DFT results

AlBNP (Pmc21) was studied in GGA-PBEsol, where its atomic volume equals 11.5 Å³/atom. K₂ZnGeCl₆ (R3) (+1.5% biaxial strain in the (10-10) plane) was studied in GGA-PBEsol, where its atomic volume equals 31.4 Å³/atom. CuAu-type CuGaSe₂ was studied in mBEEF, where its atomic volume equals 22.0 Å³/atom. When CuGaSe2 (I-42d) is measured, the volume is 21.76 Å³/atom (293 K, diffraction). Within r²SCAN, MgAlGaO4 (Cmc21) is found to have an atomic volume of 8.9 Å³/atom. Within PET-OMat-S (machine-learned potential), VMoIrAu (Pmmm) is found to have an atomic volume of 15.0 Å³/atom. W3TaRh2 (Fmm2) was studied in r²SCAN, where its atomic volume equals 16.0 Å³/atom. Ni₆Cu₂C (Fm3̄m) was studied in HSE, where its atomic volume equals 10.3 Å³/atom. Within HSE, AuAt (F4̄3m) is found to have an atomic volume of 37.0 Å³/atom. YAgSe2 (P3m1) was studied in r²SCAN, where its atomic volume equals 26.4 Å³/atom. AlNbO₄ (Cmmm) (+1.5% uniaxial strain along [100]) was studied in DFT-LDA, where its atomic volume equals 10.2 Å³/atom. Within WC, CaHfCu₂ (P4/mmm) is found to have an atomic volume of 18.8 Å³/atom. Within GGA-PBEsol, MgSiP₂ (Cm) is found to have an atomic volume of 20.8 Å³/atom. As measured, MgSiP2 (I-42d) has a volume of 20.65 Å³/atom (diffraction).